D019 Co3Mo (P63/mmc): calculated and measured properties

Lattice constant a
- calculated, DFT (PBEsol): 5.039 Å
- calculated, DFT (PBE): 5.103 Å
- calculated, DFT (r2SCAN): 5.047 Å
- lab: 5.12 Å (D0_19)

Formation energy
- calculated, MACE-MPA-0 (machine-learned potential): -0.045 eV/atom
- calculated, DFT (PBEsol): -0.108 eV/atom
- calculated, DFT (PBE): -0.061 eV/atom
- calculated, DFT (r2SCAN): 0.102 eV/atom
- calculated, SevenNet-0 (machine-learned potential): -0.12 eV/atom
- calculated, r2SCAN+rVV10: 0.102 eV/atom
- calculated, TPSS: -0.058 eV/atom
- calculated, PET-OMat-S (machine-learned potential): -0.067 eV/atom
- calculated, AM05: -0.077 eV/atom
- lab: -21.2 kJ/mol, or -0.05493 eV/atom (formation enthalpy, 298 K, solid-electrolyte emf data)

Volume
- calculated, PET-OMat-S (machine-learned potential): 11.44 Å³/atom
- calculated, TPSS: 11.26 Å³/atom
- calculated, MACE-MPA-0 (machine-learned potential): 11.57 Å³/atom
- calculated, DFT (r2SCAN): 11.36 Å³/atom
- calculated, DFT (PBEsol): 11.08 Å³/atom
- calculated, EAM (force field): 12.21 Å³/atom
- calculated, DFT (PBE): 11.51 Å³/atom
- calculated, AM05: 10.96 Å³/atom
- calculated, SevenNet-0 (machine-learned potential): 11.57 Å³/atom
- calculated, r2SCAN+rVV10: 11.24 Å³/atom
- lab: 11.69 Å³/atom (diffraction)

Lattice constant c
- calculated, DFT (PBEsol): 4.029 Å
- calculated, DFT (r2SCAN): 4.113 Å
- calculated, DFT (PBE): 4.084 Å
- lab: 4.119 Å (κ, MgCd3 type)
- lab: 4.112 Å (diffraction)
- lab: 4.113 Å (quoted from experiment)